formula & symmetry & system & theory & remark & result & lab value \\
\hline
Cd$_{2}$MgO$_{5}$Zn$_{2}$ & No. 119 & - & DFT-PBEsol & without LO-TO splitting & highest zone-center phonon 564 cm⁻¹ & - \\
NbSe$_{6}$Sn$_{2}$TaTe$_{2}$ & No. 156 & - & DFT-HSE06 & doubtful: it includes the strain energy of another functional's geometry & formation energy -0.50 eV per atom & - \\
Co$_{2}$Pu & No. 227 & - & v2-sregTM & doubtful & density of states within about 0.2 eV of the Fermi level 2.171 states/eV per atom; spin polarisation near the Fermi level 78.48 %; largest spin moment on one atom 5.061 μB & - \\
LiCl & P63mc & - & DFT-PBEsol & - & static dielectric constant 4.6 & LiCl (Fm-3m): static permittivity 11.95 (tabulated) \\
Zr2TiBi & Cmcm & -2.25% uniaxial strain along [001], other dimensions held & PET-OMat-S (machine-learned potential) & doubtful: it relaxed to a cell whose proportions differ from the given one's by over 8% & energy relative to the unstrained cell 3.284 meV/atom; uniaxial stress, positive in tension -2.080 GPa & - \\
MoPdTaTi & No. 99 & under +3% shear between [100] and [001] & SCAN & - & calculated band gap 0.00 eV & - \\
FeAuBi4 & P2/m & - & SevenNet-l3i5 (machine-learned potential) & - & shear modulus (Hill average) 15.08 GPa; Young's modulus (Hill average) 41.96 GPa; Poisson's ratio (Hill average) 0.392; longitudinal speed of sound in a polycrystal 2.698 km/s; transverse speed of sound in a polycrystal 1.139 km/s; elastic Debye temperature 129.6 K & - \\
octafluoronaphthalene (C$_{10}$F$_{8}$) & - & under uniaxial strain of +1.6% in the [010] direction & r²SCAN+D3(BJ) & - & energy relative to the unstrained cell 0.065 meV/atom; uniaxial stress, positive in tension 0.133 GPa & - \\
AuPb$_{2}$Pt & No. 166 & - & WC & - & density of states within about 0.2 eV of the Fermi level 0.432 states/eV per atom; mean Fermi velocity 10.30 10⁵ m/s & - \\
NbSSe & No. 160 & - & GFN1-xTB (tight binding) & doubtful: it relaxed to a cell whose proportions differ from the given one's by over 8% & density of states within about 0.2 eV of the Fermi level 1.501 states/eV per atom & - \\
B19 PdTi & - & under uniaxial strain of -1.2% in the [100] direction & DFT-HSE06 & - & calculated band gap 0.00 eV & - \\
Co3Ni4 & R3 & - & DFT-PBEsol & - & volume 10.4 Å³ per atom & - \\
HfNiRhZn & No. 119 & - & PET-OMat-S (machine-learned potential) & without LO-TO splitting & highest zone-center phonon 191 cm⁻¹ & - \\
Al$_{3}$Ba$_{2}$InO$_{8}$ & No. 143 & with the lattice vectors of Ba$_{2}$Al$_{3}$GaO$_{8}$ & DFT-PBEsol & - & calculated smallest direct gap 3.033 eV & - \\
Ba$_{2}$BiN$_{4}$V & No. 99 & under 8 GPa pressure & DFT-r2SCAN & - & density of states within about 0.2 eV of the Fermi level 0.172 states/eV per atom & - \\
CsPo & No. 55 & +3% (001) biaxial strain, out-of-plane dimension fixed & DFT-HSE06 & - & mean distance to the nearest neighbour 3.475 Å; shortest distance from Po to its first shell of neighbours 2.983 Å; longest distance from Po to its first shell of neighbours 2.983 Å & - \\